AgC2N3 (space group Pnma), -2% uniaxial strain along [001]
functional: HSE06
calculated VBM–CBM gap: 4.96 eV

rhombohedral ordered Hg0.75Zn0.25S0.25Te0.75 (space group No. 160)
functional: r2SCAN+D4
calculated VBM–CBM gap: 0.00 eV

tetragonal AgTiZr4 (space group No. 123)
functional: HSEsol
calculated VBM–CBM gap: 0.00 eV

K2MgZn2Se4 (space group C2/m)
functional: r2SCAN+D4
calculated VBM–CBM gap: 2.51 eV

cubic AlTi2Mo (space group No. 225)
functional: GGA-PBEsol
calculated VBM–CBM gap: 0.00 eV

SrTiNb2O8 (space group C2/m)
functional: HSE06
calculated VBM–CBM gap: 4.48 eV

wurtzite BeSe
functional: LDA
calculated VBM–CBM gap: 2.99 eV
measured: BeSe (adamantine, F-43m): band gap = 4.3 eV (300 K)

rhombohedral AuLa2 (space group No. 166), at the lattice parameters of La2Rh
functional: HSE06
calculated VBM–CBM gap: 0.00 eV

tetragonal AlGa4Ba4Si3 (space group No. 121)
functional: GGA-PBEsol
calculated VBM–CBM gap: 0.00 eV

monoclinic SiC (space group No. 12)
functional: PBE0
calculated VBM–CBM gap: 1.73 eV
measured: SiC (2H, P63mc): band gap = 3.2 eV

trigonal Ag3KSe2 (space group No. 164)
functional: PBEsol+SOC
calculated VBM–CBM gap: 1.36 eV
measured: Ag3KSe2 (C2/m): optical gap = 1.0 eV (roughly, an indirect gap, at an unstated temperature, by UV–vis spectroscopy)

Y2RhGe (space group Amm2)
functional: GGA-PBEsol
calculated VBM–CBM gap: 0.00 eV

monoclinic WBaAs3 (space group No. 12), at a pressure of 4.5 GPa
functional: HSE06
calculated VBM–CBM gap: 0.00 eV

trigonal Hg4Cd2STe5 (space group No. 156), +0.5% [1-100] uniaxial strain
functional: PBE0
calculated VBM–CBM gap: 0.48 eV

trigonal TlKO2 (space group No. 164), at the lattice parameters of KInO2
functional: HSE06
calculated VBM–CBM gap: 2.42 eV

GdCuO2 (space group P63/mmc), -3% biaxial strain in the (0001) plane, other dimensions held
functional: DD-r2SCANH
calculated VBM–CBM gap: 4.18 eV

monoclinic ordered Mg0.25Hg0.75S0.25Se0.5Te0.25 (space group No. 8), +2.4% (100) biaxial strain, out-of-plane dimension fixed
functional: PBEsol0
calculated VBM–CBM gap: 1.11 eV

anti-CdI2-type Ti2O (space group P-3m1), +2% uniaxial strain along [1-100]
functional: HSE06
calculated VBM–CBM gap: 0.00 eV

hexagonal InZnHf (space group No. 194)
functional: HISS
calculated VBM–CBM gap: 0.00 eV

Sc2AlN3 (space group I4/mmm), at 4.5 GPa
functional: PBE0
calculated VBM–CBM gap: 1.99 eV

trigonal TiHf2Se4Te2 (space group No. 156)
functional: N12-SX
calculated VBM–CBM gap: 0.00 eV

monoclinic ordered Cd0.75Zn0.25Se0.25Te0.75 (space group No. 8)
functional: vdW-DF-cx
calculated VBM–CBM gap: 0.56 eV

In2AlGa3Sb6 (space group P1)
functional: PBE0
calculated VBM–CBM gap: 1.31 eV

cubic AgNi3N (space group No. 221), biaxially strained by +3% in the (001) plane
functional: TM
calculated VBM–CBM gap: 0.00 eV